Calculated properties

- Au6NiCoMn in Cm: r²SCAN cell volume per atom 15.9 Å^3/atom
- CdMgLi2N2 in R3m: RPA@r2SCAN (remark: doubtful: it includes the strain energy of another functional's geometry) ΔEf -0.40 eV/atom
- ScGe3O6H3 in R3m: LDA (remark: doubtful) hole effective mass mh* harmonically averaged over directions 3.917 mₑ
- AuSr2O2I in R-3m: HSE calculated Eg 3.63 eV
- CHP5O3 in Cc: r²SCAN calculated smallest direct gap 1.151 eV
- perovskite NbSrNO2: revPBE0 calculated Eg 2.08 eV [measured: band gap 1.8 eV (perovskite, powder, UV-vis diffuse reflectance spectroscopy)]
- BiKSTe in R3m: HSE calculated smallest direct gap 2.074 eV
- Ca2Ni6SnC in R-3m: MACE-MPA-0 (machine-learned potential) cell volume per atom 15.3 Å^3/atom
- MoPd8 in I4/mmm, +0.75% biaxial strain in the (001) plane: MEAM (force field) E_strain 0.759 meV atom⁻¹, mean in-plane normal stress in the tension-positive convention 1.088 GPa
- TaWCo3Cu in R3m: PET-OMat-S (machine-learned potential) ΔEf 0.01 eV/atom
- Rh3Mn2Sb in P-3m1: HSE magnetization M 1.68 Bohr magnetons per atom
- In2PdBr4Cl2 in I4/mmm: WC (remark: doubtful: it includes the strain energy of another functional's geometry) ΔEf -0.59 eV/atom
- lanthanum yttrium oxide in P-6m2, +1.6% (0001) biaxial strain: HSE calculated smallest direct gap 3.492 eV, hole effective mass mh* harmonically averaged over directions 1.586 mₑ, E_strain 6.665 meV atom⁻¹, mean in-plane normal stress in the tension-positive convention 3.406 GPa
- PbYbLi in P-6m2: SCAN electronic density of states near the Fermi level (within about 0.2 eV) 0.338 states/eV per atom
- YScSe in P4/nmm, +1.6% biaxial strain in the (001) plane: r²SCAN cell volume per atom 22.4 Å^3/atom
- Ni9Ir2Cr in P4/mmm, constrained to the CrFe2Ni9 lattice: HSE calculated Eg 0.00 eV
- V2PdPtGe2 in Pmc21: HSE (remark: not the ground state) magnetization M 0.68 Bohr magnetons per atom
- VSn4 in I-42m, +2% uniaxial strain along [100], other dimensions held: GGA-PBEsol magnetization M 0.00 Bohr magnetons per atom
- V2SnS6 in C2/m, spin polarization neglected: r2SCAN+D3(BJ) energy relative to the ferromagnetically initialized configuration 165.7 meV per V atom
- SnSi5C6 in R3, -2% axial strain in the [0001] direction: GFN1-xTB (tight binding) electron band mass 0.61 mₑ
- molybdenum tetrachloride in C2/m: HSE (remark: doubtful: the cells may be in different spin or electronic states, so their differences needn't come from the stated change) calculated Eg 1.00 eV
- MoNbTa4 in Amm2: r²SCAN cell volume per atom 17.6 Å^3/atom
- In4Al2Ca3 in C2/m: GGA-PBEsol cell volume per atom 24.5 Å^3/atom
- ZrY4N5 in I4/m: PET-OMAD-S (machine-learned potential) (remark: without LO-TO splitting) top zone-centre optical mode 511 cm-1